Calculated properties

Q: What does BEEF-vdW give for ZnPdLaGe2 (No. 119)?
A: The V/N is 20.0 Å³ per atom.

Q: What does r²SCAN give for K2Ca2AsP (P-4m2)?
A: The calculated direct gap E_g,dir is 1.813 eV.

Task: estimate the DD-r2SCANH result for magnesium acetylide (No. 12).
Answer: calculated E_g 4.57 eV

Q: What does PBEsol give for Ga2Ag2S3Te (No. 5) (under biaxial strain of -1.5% in the (010) plane) (remark: without LO-TO splitting)?
A: The maximum zone-center phonon frequency (no LO-TO splitting) is 343 cm⁻¹.

Q: What does PBEsol give for ZnBeTeSe (No. 9)?
A: The orientationally averaged effective hole mass (harmonic average) is 0.276 m_0, the isotropic shear modulus μ (Hill approximation) is 35.02 GPa, the polycrystalline Young's modulus (Hill) is 88.57 GPa, the highest phonon frequency at q = 0 for the cell used in the calculation is 499.4 cm⁻¹, the BeZnTe2–BeZnSe2 mixing energy (I-42d endmembers as reference) is 17.14 meV/atom and the ν (Hill average) is 0.264.

Q: What does PBEsol+DMFT give for CuNiPtHf (No. 47)?
A: The largest long-lived d-shell local moment in the paramagnetic state is 0.068 μ_B, the largest instantaneous d-shell moment m_inst is 1.024 μ_B and the ratio of the quasiparticle effective mass to the band mass is 1.083.

Q: What does PET-OMat-S (machine-learned potential) give for NiNbSi2 (No. 129)?
A: The isotropic shear modulus μ (Hill approximation) is 93.73 GPa, the polycrystalline Young's modulus (Hill) is 237.1 GPa, the single-crystal elastic constant C11 is 264.5 GPa, the single-crystal elastic constant C12 is 143.3 GPa, the single-crystal elastic constant C13 is 116.0 GPa and the single-crystal elastic constant C33 is 240.2 GPa.

Q: What does r²SCAN give for trigonal silver fulminate (AgNCO) (No. 148)?
A: The total (electronic + ionic) dielectric constant is 6.4.

Task: estimate the r²SCAN result for Al4In2P3As3 (No. 156).
Answer: orientationally averaged effective hole mass (harmonic average) 0.326 m_0

Q: What does r²SCAN give for Sn4PdCo2 (No. 166) (under biaxial strain of +1.5% in the (0001) plane)?
A: The V/N is 19.1 Å³ per atom.

Task: estimate the HSE06 result for Ir4EuSrGe4 (No. 65) (remark: without LO-TO splitting).
Answer: maximum zone-center phonon frequency (no LO-TO splitting) 254 cm⁻¹

Q: What does HSE06 give for Co3Mn (No. 221)?
A: The V/N is 12.4 Å³ per atom.

Task: estimate the r²SCAN result for AlGaBSb3 (No. 8).
Answer: electronic DOS in a window of about ±0.4 eV centered on the Fermi energy 0.045 states/eV per atom and highest phonon frequency at q = 0 for the cell used in the calculation 541.3 cm⁻¹

Task: estimate the optPBE-vdW result for PoTe3Cl4 (No. 8).
Answer: V/N 31.8 Å³ per atom

Q: What does GW (G0W0@HSE06) give for ordered Mg0.25Zn0.75O (No. 115)?
A: The calculated direct gap E_g,dir is 3.748 eV.
Experimentally, Mg0.25Zn0.75O (alloy, P63mc) has a band gap of 3.83 eV (film, optical absorption).

Q: What does r²SCAN give for TiWZr2Si4 (No. 6)?
A: The a is 5.116 angstrom, the unit-cell edge length b is 3.741 angstrom, the lattice parameter c is 6.658 angstrom, the density ρ is 6.866 g/cm^3, the average distance from each atom to its closest neighbor is 2.525 angstrom and the β (conventional cell) is 92.09 °.